DFT results

RPBE gives the (001) surface plane of orthorhombic LiNi4Zn4GaGe2 (space group #74) (remark: on the Zn side of (001), C next to Li and Ni, O to Li and Zn) an activation barrier Ea for dissociating gaseous CO2 on the surface, calculated with the RPBE functional of 0.67 eV and an ETS for CO2 dissociation in RPBE of 0.67 eV.
DFT-r2SCAN predicts that Pb12O17 (space group P2/m) has a net magnetic moment μ of 0.00 μB per atom.
DFT-r2SCAN predicts that the (100) surface of TiSi2P2SeS (space group Pnma) has a surface energy per unit area of 0.03 J m⁻².
r²SCAN+rVV10 gives orthorhombic Ba2MgTe3 (space group #62) a formation energy of -1.76 eV atom⁻¹.
DFT-PBEsol predicts that LaZnSnO (space group P4/nmm) has a volume of 21.1 Å³ per atom.
r²SCAN+rVV10 gives the (031) surface plane of orthorhombic OsIr2 (space group #71) an E_vac − EF of 5.54 eV.
r²SCAN+rVV10 gives Y3O4 (space group P-3m1) (remark: the magnetic order is undecided) a net magnetic moment μ of 0.14 μB per atom.
DFT-r2SCAN predicts that rhombohedral SrPbAl4O2(BO3)4 (space group #148) has a volume of 14.1 Å³ per atom.
DFT-HSE06 gives perite PbBiO2Cl a calculated band gap of 3.08 eV. As measured, PbBiO2Cl (Cmcm) has an optical gap of 2.45 eV (at an unstated temperature, by diffuse reflectance, on a powder).
DFT-r2SCAN predicts that the (0001) surface plane of trigonal Tl2Ca4Te5 (space group #164) has a surface energy per unit area of 0.07 J m⁻².
DFT-r2SCAN predicts that trigonal KMgAlH6 (space group #163) has a hole self-trapping energy of 0.65 eV and an energy of the self-trapped hole level above the valence band maximum of 2.18 eV.
r²SCAN+U predicts that hexagonal NiO (space group #194) has a G of 93 GPa and a modulus of elasticity of 243 GPa. In the lab, NiO (Fm-3m) shows a shear modulus of 90.77 GPa (single crystal, 298 K) and a Young's modulus of 220 GPa (298 K, fully dense).
DFT-r2SCAN gives the (100) surface plane of cubic LiMg2Pd (space group #225) a surface energy per unit area of 1.01 J m⁻².
r²SCAN+rVV10 gives BeCdSn2As4 (space group I-42m) a formation energy of -0.21 eV atom⁻¹.
DFT-PBEsol predicts that La3Sb2Se3 (space group P4/nmm) has a formation energy of -1.66 eV atom⁻¹.
DFT-r2SCAN predicts that orthorhombic CdBeSe2 (space group #33) has a clamped-ion permittivity ε∞ computed with the r2SCAN functional of 6.08.
r²SCAN+rVV10 predicts that the (331) surface of LiPdIn2 (space group Fm-3m) has a surface energy per unit area of 0.99 J m⁻².
r²SCAN+rVV10 gives rhombohedral In7AsP6 (space group #146) a net magnetic moment μ of 0.00 μB per atom.
DFT-r2SCAN gives TiNb2B6 (space group P6/mmm) a ρ of 6.13 g/cm3, a formation energy ΔEcp relative to the most competing phases of 1 meV atom⁻¹ and a density of states at the Fermi level of 0.26 per eV per atom.
r²SCAN+rVV10 gives tetragonal NbIn32Sn16Te15 (space group #81) a formation energy of -0.11 eV atom⁻¹.
r²SCAN+rVV10 gives rhombohedral MgPd2Te6 (space group #148) a formation energy of -0.39 eV atom⁻¹.
DFT-r2SCAN gives LaRuGe (space group I4/mmm) a volume of 22.4 Å³ per atom.
DFT-r2SCAN predicts that triclinic Na2Si25C24H15I (space group #1) has a ρ of 2.37 g/cm3 and a formation energy ΔEcp relative to the most competing phases of 47 meV atom⁻¹.
DFT-r2SCAN gives tetragonal Co2Pd2Pt (space group #139) a largest atomic magnetic moment of 2.23 Bohr magnetons, a μ_0M_s of 0.89 T, a spin polarization ratio at the Fermi energy (absolute value) of 56 % and an energy advantage of parallel spin alignment over the best alternative arrangement of 30.3 meV per magnetic atom.